Calculated properties

Calculations on rhombohedral Mg2 O6 Si1 Ti1 (space group R3) (uniaxially strained by +1% along [0001]) with PBE0 yield a calculated smallest direct gap of 5.945 eV. With HSE03, we obtain for orthorhombic Ga2 In1 N3 (space group Imm2) a calculated smallest direct gap of 1.454 eV. Calculations on trigonal Bi1 Lu1 O3 (space group P3m1) with GW (G0W0 from PBE) (remark: doubtful) yield a calculated smallest direct gap of 2.449 eV. In experiments on Mg0.5Zn0.5Ga2O4 (alloy, Fd-3m), the band gap is 4.75 eV (optical absorption). Calculations on cubic ordered Mg0.5Zn0.5Ga2O4 (space group F-43m) with HSE06@PBE yield a calculated smallest direct gap of 4.718 eV. With DFT (r2SCAN), we obtain for triclinic As1 Nb2 O8 Sb1 (space group P1) a calculated smallest direct gap of 2.189 eV. With DFT (PBE), we obtain for BiScS3 (space group R3c) (at 0.5 GPa) a calculated smallest direct gap of 1.618 eV. With WC, we obtain for monoclinic ordered CuGa0.5Al0.5O2 (space group P2/m) (fixed Cu2InAlO4 cell) a calculated smallest direct gap of 1.059 eV. Calculations on InGaSe2 (space group P-3m1) with r2SCAN+rVV10 yield a calculated smallest direct gap of 0.915 eV. Calculations on orthorhombic Ba1 N8 Si6 (space group Imm2) (+1.8% [001]/[010] shear strain) with DFT (r2SCAN) yield a calculated smallest direct gap of 4.175 eV. Calculations on Al8AsPSb6 (space group Amm2) (+3.6% shear strain between [001] and [100]) with DFT (r2SCAN) yield a calculated smallest direct gap of 1.052 eV. Calculations on GaAlSb2 (space group P-4m2) with HSE06@PBE yield a calculated smallest direct gap of 1.233 eV. With HSE06@PBE, we obtain for tetragonal Cd1 O2 Sn1 (space group P4mm) (fixed SnZnO2 cell) a calculated smallest direct gap of 1.621 eV.